Bi$_3$SbSe$_2$Te$_4$ in Pm, no. 6 / PET-OMAD-S+D3(BJ) (machine-learned potential) / bulk modulus K: 44 GPa
Nb2CuSi2 in Immm, (100) surface, 5.5 Å film / r2SCAN+SOC / calculated bandgap: 0.0 eV
InBiS$_2$ in P2$_1$/m, no. 11 / PET-OMAD-S (machine-learned potential) / lowest zone-centre optic mode frequency (negative when imaginary): 35.86 1/cm
V12Al3Ge in Pmmm, neutral V vacancy (site 3 of 5), 32-atom cell / r2SCAN meta-GGA / average displacement of first-nearest-neighbor atoms away from the defect site: 0.037 angstrom / maximum host-atom displacement: 0.094 angstrom
PdCu$_4$Sb in F$\bar{4}$3m, no. 216, neutral copper vacancy (V$_\text{Cu}$), 24-atom cell / HISS / N(E) within ~0.4 eV of E$_F$: 0.324 states/eV per atom
AgAuPdSn in P3m1, no. 156, (11$\bar{2}$0)-oriented surface, 4.6 Å film / HSE06 hybrid DFT / E$_{vac}$ − E$_F$: 4.6 eV
cadmium(II) telluride (CdTe) in Pbca, no. 61, (100)-oriented surface, 7.8 Å film / r2SCAN meta-GGA / E$_{surf}$: 0.1 J m⁻²
Ti2Al5 in C2/m, (100) surface, 11.3 Å film / HSE06 hybrid DFT (remark: doubtful: it includes the strain energy of another functional's geometry) / E$_{surf}$: 2.0 J m⁻²
MgPb4Se5 in C2/m, (110) surface, 12.0 Å film / r2SCAN meta-GGA / E$_{surf}$: 0.4 J m⁻²
SnPt$_2$STe$_4$Se in Cm, no. 8 / MS1 / N(E) within ~0.4 eV of E$_F$: 0.223 states/eV per atom
Zr$_2$Pt$_2$Se$_7$Te in P3m1, no. 156, substitutional tantalum impurity at the zirconium site (Ta$_\text{Zr}$) (site 1 of 2), 1 in 6 / r2SCAN+D3(BJ) / substitution energy E$_{sub}$: 2.4 eV
La$_3$Mn$_2$Sb$_3$O$_{14}$ in R$\bar{3}$m, no. 166, substitutional gallium impurity at the manganese site (Ga$_\text{Mn}$) (8-fold site), 1 in 4 / r2SCAN meta-GGA / lattice constant a: 7.578 angstrom / lattice parameter c: 17.77 angstrom / avg. dopant–NN distance (2 neighbors): 1.987 angstrom / volumetric strain based on volume per atom: 0.309 %
HfFePd$_6$ in P6$_3$/mmc, no. 194, neutral palladium vacancy (V$_\text{Pd}$) (site 1 of 2), 32-atom cell, from the pure elements / r2SCAN meta-GGA / E$_{form}$: 1.8 eV
ZnGa$_2$SSe$_3$ in P1, no. 1 / PBE0-1/3 / calculated largest energy gap near the Fermi level: 3.936 eV / calculated electronic gap between occupied and empty levels: 3.936 eV
Hg$_3$Te$_2$Cl$_2$ in I2$_1$3, no. 199, substitutional iodine impurity at the tellurium site (I$_\text{Te}$), 1 in 8 / HSE06 hybrid DFT / calculated largest energy gap near the Fermi level: 2.281 eV / calculated electronic gap between occupied and empty levels: 0.000 eV [measured: undoped Hg3Te2Cl2 (I213): band gap = 2.63 eV (295 K, absorption edge)]
ZrTi$_2$Sn$_2$Se$_{10}$ in C2/m, no. 12, ultrathin sheet, 1 layer / rVV10 / formation energy per atom: -0.7 eV per atom
La2GaTe in Cmcm / r2SCAN+SOC / N(E) within ~0.2 eV of E$_F$: 0.655 states/eV per atom
Ca$_3$MnNiO$_6$ in R$\bar{3}$c, no. 167, neutral oxygen self-interstitial (O$_\text{i}$), 44-atom cell / GGA-PBEsol (remark: not the ground state) / total spin moment m$_s$ of the cell: 20 Bohr magnetons / maximum local spin moment: 2.398 Bohr magnetons
half-Heusler MgPtSn / LDA (VWN) / N(E) within ~0.4 eV of E$_F$: 0.429 states/eV per atom
Ta4AuSiC2 in P-6m2, (11-20) surface, 4.8 Å film / HSE06 hybrid DFT / calculated bandgap: 0.0 eV
CoAu$_2$CuSn$_4$ in P2/m, no. 10 / r2SCAN+rVV10 / N(E) within ~0.4 eV of E$_F$: 0.444 states/eV per atom
Y$_2$Ge$_3$N$_4$O$_3$ in P$\bar{4}$2$_1$m, no. 113, (100)-oriented surface, 7.8 Å film / r2SCAN meta-GGA / ionisation energy: 4.8 eV
SnSi$_3$C$_2$Ge$_2$ in P3m1, no. 156, neutral germanium vacancy (V$_\text{Ge}$) (site 2 of 2), 32-atom cell / GGA-PBEsol / N(E) within ~0.4 eV of E$_F$: 0.171 states/eV per atom
ZrCrGe in P$\bar{6}$2m, no. 189 / HSE06 hybrid DFT / net magnetic moment μ: 0.7 Bohr magnetons per atom
Al$_2$PAs in P4/mmm, no. 123 / DFT-LDA / calculated bandgap: 0.0 eV
InBi$_4$Se$_7$ in P$\bar{3}$m1, no. 164 / HSE12s / N(E) within ~0.4 eV of E$_F$: 0.231 states/eV per atom
Tl$_4$SSe in C2/m, no. 12 / vdW-DF2 / N(E) within ~0.2 eV of E$_F$: 0.062 states/eV per atom
AgMnInTe$_3$ in P1, no. 1, neutral silver vacancy (V$_\text{Ag}$), 36-atom cell, from the pure elements / PET-OMat-S (machine-learned potential) / E$_{form}$: 0.4 eV
LaTi2Rh2 in I4/mmm, (100) surface, 4.3 Å film / HSE06 hybrid DFT / calculated bandgap: 0.0 eV
CuAlSTe in Cc, no. 9 / HSE03 / calculated minimum direct band gap: 2.297 eV
CdHg$_2$ZnS$_4$ in I$\bar{4}$2m, no. 121, (100)-oriented surface, 14.3 Å film / DFT-LDA / conduction band minimum below the vacuum level: 5.6 eV
La2CoRhO6 in R-3 / GGA-PBEsol / N(E) within ~0.2 eV of E$_F$: 0.680 states/eV per atom / spin polarization near the Fermi level: -76.72 % / maximum local spin moment: 2.607 Bohr magnetons